Task: estimate the BLYP result for cubic PTO.
Answer: calculated smallest direct gap 1.729 eV

Task: estimate the HSE06@PBE result for zinc metastannate (ZnSnO3) [No. 155].
Answer: calculated band gap 3.0 eV
Experiment gives ZnSnO3 (R-3) an optical gap of 3.7 eV (at an unstated temperature, by optical absorption).